Simulation summary

## GeMoSi (I4mm), (1 1 0)-oriented surface, film 9.2 angstroms in thickness
PET-OMAD-S (machine-learned potential) results
surface energy per unit area: 1.88 J/m^2

## MgTe4Zn3 (Pmm2), Cd-for-Zn substitution (site 2 of 2), substituted fraction x = 1/12
PBEsol results
calculated widest band gap in the vicinity of the Fermi level: 1.341 eV
calculated energy gap between occupied and unoccupied states: 1.341 eV
experimental value: undoped MgTe4Zn3 (alloy, F-43m): band gap 2.4 eV (UV-vis-NIR transmittance)

## IrNbTa2 (Fm-3m)
PBEsol results
electronic density of states near the Fermi level (within about 0.2 eV): 0.450 states/eV per atom
Fermi velocity averaged over the Fermi surface: 3.561 10⁵ m/s

## BaSrBiCl (P4/mmm), (110) surface, 6.6 Å film
PBEsol results
valence band maximum below the vacuum level: 3.34 eV

## Ca3O4Sr (C2/m)
rigid-ion Morse (force field) results
bulk modulus K: 106 GPa

## D019 Fe3Ge, (0001)-oriented surface, film 4.2 angstroms in thickness
PBEsol results
workfunction: 4.83 eV

## delta′-Al3Li (Pm-3m), (1 1 1)-oriented surface, film 20.9 angstroms in thickness
PBE+D3(BJ) results
electronic density of states near the Fermi level (within about 0.2 eV): 0.393 states/eV per atom

## MnP-type iridium monosilicide, (1 0 0)-oriented surface, film 13.9 angstroms in thickness
PBE results
average distance from each atom to its closest neighbor: 2.399 angstrom
extent of the slab's atomic coordinates along the surface normal: 12.82 angstrom
minimum atomic pair distance r_min: 2.362 angstrom